{"formula": "ordered Ge₀.₅Si₀.₅O₂", "sg": "Cmmm, No. 65", "case": "(1 0 0) surface plane, t_film = 15.2 Å", "xc": "PBEsol+D3", "ionization energy [eV]": 7.97}
{"formula": "YAlSi", "sg": "Cmcm, No. 63", "xc": "GGA-PBE", "lattice constant a [Å]": 4.007, "lattice constant b [Å]": 10.31, "lattice constant c [Å]": 5.716, "lab value": "a = 3.995, b = 10.298, c = 5.708 Å (powder XRD refinement, on the paper's own axes)"}
{"formula": "ordered W₀.₅Mo₀.₅Se₂", "sg": "Pmma, No. 51", "case": "atomically thin sheet, 3 ML", "xc": "LDA", "electron affinity [eV]": 4.27}
{"formula": "Hf₃Si₂", "sg": "P4/mbm, No. 127", "case": "(1 0 0) surface plane, t_film = 3.5 Å", "xc": "GGA-PBEsol", "calculated band gap [eV]": 0.00}
{"formula": "Mg₂SnSiN₄", "sg": "I-4, No. 82", "case": "(1 0 0) surface plane, t_film = 9.4 Å", "xc": "GGA-PBEsol", "electron affinity [eV]": 5.08}
{"formula": "ordered Zr₀.₅Ti₀.₅N", "sg": "P4/mmm, No. 123", "xc": "GGA-PBEsol", "formation energy [eV per atom]": -2.10}
{"formula": "elpasolite-type Cs₂AgInF₆", "xc": "PET-OMAD-S (machine-learned potential)", "volume [Å³ per atom]": 18.3}
{"formula": "CoAl", "sg": "R-3m", "case": "(11-20) surface, 6.8 Å film", "xc": "GGA-PBE", "surface energy [J/m²]": 1.85}
{"formula": "EuCd₂As₂", "sg": "P-3m1, No. 164", "case": "(0001) surface plane, t_film = 14.2 Å", "xc": "GGA-PBEsol", "mean distance to the nearest neighbour [Å]": 2.735, "distance between the film's outermost nuclei [Å]": 11.77, "shortest distance between two atoms [Å]": 2.610}
{"formula": "In2AlP2As", "sg": "Imm2", "case": "(100) surface, 8.3 Å film", "xc": "r²SCAN", "remark": "doubtful: it includes the strain energy of another functional's geometry", "surface energy [J/m²]": 0.74}
{"formula": "MgTe", "sg": "F-43m", "case": "(110) surface, 11.5 Å film", "xc": "PBEsol+SOC", "calculated smallest direct gap [eV]": 2.195, "lab value": "bulk MgTe (F-43m): band gap = 3.5 eV (quoted in the Experimental column of Table 1)"}
{"formula": "Pb2Si3C5", "sg": "C2", "case": "(100) surface, 3.7 Å film", "xc": "GGA-PBE", "mean distance to the nearest neighbour [Å]": 1.872, "distance between the film's outermost nuclei [Å]": 3.053, "shortest distance between two atoms [Å]": 1.646}